Q: What does r2SCAN+SOC give for monoclinic La<sub>3</sub>Cu<sub>2</sub>Ga<sub>4</sub> (space group C2/m)?
A: The density of states within about 0.2 eV of the Fermi energy is 0.565 states/eV per atom.

Q: What does r2SCAN give for monoclinic Sr<sub>5</sub>LaN<sub>4</sub> (space group C2/m)?
A: The unit-cell parameter a is 16.63 Å, the cell length b is 3.797 Å, the c lattice constant is 7.775 Å, the crystallographic density D<sub>x</sub> is 4.358 g/cc, the mean NN distance is 2.563 Å and the lattice angle β of the conventional cell is 100.8 deg.

Task: estimate the HSE06 result for cubic Cs<sub>2</sub>NpI<sub>6</sub> (space group Fm-3m).
Answer: calculated bandgap energy 2.3 eV

In experiments on C4H5IN2O (P-1), a = 6.526, b = 7.349, c = 7.64 Å (single crystal, 293 K, single-crystal diffraction, on the paper's own axes).
Task: estimate the r2SCAN+D3(BJ) result for triclinic C<sub>4</sub>H<sub>5</sub>IN<sub>2</sub>O (space group P-1).
Answer: unit-cell parameter a 6.289 Å, cell length b 7.335 Å, c lattice constant 7.492 Å, crystallographic density D<sub>x</sub> 2.416 g/cc, mean NN distance 1.242 Å and shortest I nearest-neighbour distance 2.058 Å